Calculated properties

With DFT (PBEsol), we obtain for Nb2CO (R-3m, #166) a ΔHf of -1.27 eV/atom. Calculations on trigonal elemental selenium (P3_221, #154) (-3.6% biaxial strain in the (0001) plane, other dimensions held) with r2SCAN+rVV10 yield an E(ε) − E(0) of 8.030 meV per atom and a ⟨σ∥⟩ (tension positive) of -1.495 GPa. Calculations on Ti2ZrHfO8 (I-4, #82) (+2.4% biaxial strain in the (001) plane) with GW (G0W0 from PBEsol) yield a theoretical bandgap energy of 4.71 eV. With WC, we obtain for a two-dimensional crystal of vanadium(IV) telluride (VTe2) (on the lattice of CrTe2) a theoretical bandgap energy of 0.00 eV. Calculations on MnHfSr2O6 (P4/mmm, #123) (-3% uniaxial strain along [001]) with DFT (PBE) (remark: not the ground state) yield an a of 4.063 Å, a c-axis lattice parameter of 7.654 Å, a D_calc of 6.632 g/cm3, an average nearest-neighbor distance of 2.098 Å, a smallest first-neighbour distance of hafnium of 2.022 Å and a longest Hf–neighbour distance in the first coordination sphere of 2.032 Å. With MACE-MPA-0 (machine-learned potential), we obtain for AlLiCs2I6 (P4/mmm, #123) a ΔHf of -1.20 eV/atom. With r2SCAN meta-GGA, we obtain for SnPbSe2 (R-3m, #166) (remark: without LO-TO splitting) a highest-frequency Γ mode without LO–TO splitting of 142 cm⁻¹. With DFT (PBEsol), we obtain for GaBaBO3F2 (P-62c, #190) a ΔHf of -2.85 eV/atom. Calculations on CsRbPb2Br6 (P4/mmm) with PBE+D3(BJ) yield a direction-averaged hole mass mh (harmonic mean) of 0.141 m0. Calculations on a two-dimensional crystal of titanium(IV) selenide (TiSe2) with DFT (PBEsol) yield a density of states within about 0.2 eV of the Fermi energy of 0.280 states/eV per atom. With LAK, we obtain for a two-dimensional crystal of BiSrSe2F a theoretical bandgap energy of 1.19 eV. With DFT (PBE), we obtain for rock-salt sodium hydride a V/N of 14.1 Å³ per atom. When NaH (Fm-3m) is measured, the volume is 14.53 Å³/atom (diffraction).